Compound & Space group & System & Theory & Result \\
\hline
rhombohedral ordered K$_{0.5}$Na$_{0.5}$Cl & R$\bar{3}$m & - & r2SCAN+rVV10 & total magnetic moment per atom 0.00 μB per atom \\
monoclinic AgCuAsP$_{3}$ & P2$_{1}$/c & - & r2SCAN+rVV10 & bulk modulus 86 GPa \\
monoclinic CuSrBSe$_{3}$ & P2$_{1}$ & - & HSE & theoretical band gap 3.01 eV \\
YMo2SiC & Cmcm & - & r²SCAN & total magnetic moment per atom 0.00 μB per atom \\
orthorhombic Pd$_{6}$PH$_{2}$ & P222$_{1}$ & - & r²SCAN & bulk modulus 169 GPa \\
orthorhombic ordered PbTe$_{0.5}$S$_{0.5}$ & Pmn2$_{1}$ & temperature: 900, bands: hse06, carriers: holes, doping: 19 & phonons at Γ and the response to a field (r2SCAN) & ε$_{s}$ (AMSET input) 99.7; effective phonon energy for polar optical scattering 18 meV \\
Sr4Ca2V5MoO18 & P4/mmm & pH: 7 & a Pourbaix diagram (r2SCAN, with tabulated energies of ions and oxides) & aqueous decomposition free energy ΔG$_{pbx}$ at 1.23 V and pH 7 0.36 eV atom⁻¹; atomic fraction lost to dissolution or gas evolution at pH 7 and 1.23 V (excluding O and H) 100 %; PBR based on oxygen-containing solid products (pH 7, 1.23 V) 0.0 \\
tetragonal ordered BeSe$_{0.5}$S$_{0.5}$ & P$\bar{4}$m2 & temperature: 300 & Boltzmann equation in PET-MAD, on a structure that the potential relaxed and DFT didn't & MLIP-BTE fraction of phonon thermal conductivity arising from intermode tunneling at 300 K 0.11 %; τ$_{4ph}$⁻¹/τ$_{tot}$⁻¹ for heat-carrying phonons at T = 300 K (machine-learned potential, Boltzmann equation) 4.8 %; Λ at κ$_{cum}$/κ$_{L}$ = 0.5 (MLP-based phonon BTE, 300 K) 202.3 nm; phonon thermal conductivity along a at 300 K from the BTE with MLIP force constants 90.62 W/(m K); lattice thermal conductivity κ$_{b}$ at 300 K from BTE calculations with an ML potential 90.62 W/(m K); c-axis κ$_{lat}$ at 300 K from Boltzmann transport with a machine-learned force field 68.43 W/(m K) \\
orthorhombic Ga$_{2}$ZnGeN$_{4}$ & Pmn2$_{1}$ & - & r2SCAN+rVV10 & crystallographic density D$_{x}$ 6.14 g/cc; atomization energy per atom 4.43 eV atom⁻¹ \\
cubic Ti-Ru-Os compound Ti$_{4}$RuOs$_{3}$ & Im$\bar{3}$m & - & r²SCAN & volume per atom 14.6 Å^3/atom \\
cubic Cs$_{4}$GeSe$_{4}$ & P$\bar{4}$3n & - & r2SCAN+rVV10 & shear modulus 5 GPa; E-modulus 15 GPa \\
Y2Au2Sn & P42/mnm & - & r²SCAN & ρ(300 K) 43.6 μΩ·cm \\
KPt3P & P4mm & - & GGA-PBEsol & crystallographic density D$_{x}$ 12.31 g/cc; signed distance to the hull of all other phases (positive above) 69 meV per atom; total DOS at the Fermi energy 0.20 per eV per atom \\
NiPd3O8 & C2/m & - & r²SCAN & bulk modulus 215 GPa \\
tetragonal Sc$_{7}$As$_{3}$Se$_{6}$ & P4/mmm & - & r²SCAN & ΔE$_{f}$ -1.77 eV atom⁻¹ \\
Y3InTe2 & Immm & - & r2SCAN+rVV10 & volume per atom 29.4 Å^3/atom \\
TaW2B & Pmmn & - & r²SCAN & theoretical band gap 0.00 eV \\
monoclinic AuCdCuSiTe$_{4}$ & Pc & - & r2SCAN's bands fitted to HSE06's (with spin-orbit coupling) & E$_{CBM}$ − E$_{VBM}$ of the bands used (HSE06+SOC) 1.09 eV \\
Tl3BiF6 & P21/c & - & r²SCAN & theoretical band gap 3.50 eV \\
orthorhombic sodium calcium thulium sulfide (NaCaTmS$_{3}$) & Imm2 & - & r2SCAN+rVV10 & crystallographic density D$_{x}$ 4.19 g/cc; signed distance to the hull of all other phases (positive above) 24 meV per atom \\
Ti3TcO & P4/mmm & - & r²SCAN & total magnetic moment per atom 0.00 μB per atom \\
cubic lithium silver germanide (LiAg$_{2}$Ge) & Fm$\bar{3}$m & - & GGA-PBEsol & ΔE$_{f}$ -0.18 eV atom⁻¹ \\
Li14Mg4Cd2ZnSi7Te28 & I-4 & gap: HSE06, wavelength: 248, period: 100, width: 30, height: 150 & Meep, on r2SCAN with the gap of HSE06 & transmittance of the wire-grid polariser at a wavelength of 248 nm 41 % \\
cubic ScCsP$_{2}$Se$_{6}$ & P2$_{1}$3 & - & r2SCAN+rVV10 & volume per atom 30.3 Å^3/atom \\